Calculated properties

With DFT-r2SCAN, we obtain for Pd2LaGe2 (I4/mmm) (applied [100]–[001] shear of +2.25%) a N(E) within ~0.2 eV of EF of 0.508 states/eV per atom, a ΔE vs. the undeformed cell of 1.644 meV per atom and a shear stress of 1.190 GPa. Calculations on Zr6BSnSi (P-6) with DFT-PBEsol yield a N(E) within ~0.2 eV of EF of 0.719 states/eV per atom. Calculations on Co3Mn (P4/mmm) with DFT-PBEsol yield a N(E) within ~0.2 eV of EF of 1.219 states/eV per atom, a Fermi-surface average of vF of 2.007 10⁵ m/s, a spin polarisation near the Fermi level of -26.43 %, a maximum local spin moment of 2.935 Bohr magnetons, a polarization-averaged intraband plasma energy of 4.422 eV and an in-plane Drude plasma frequency of 4.607 eV. In the lab, Co0.75Mn0.25 (alloy, Fm-3m) shows an ordered moment of 0.6 μB (for Co, average moment). Calculations on ZrTiC2 (R-3m) with DFT-r2SCAN yield a N(E) within ~0.2 eV of EF of 0.135 states/eV per atom.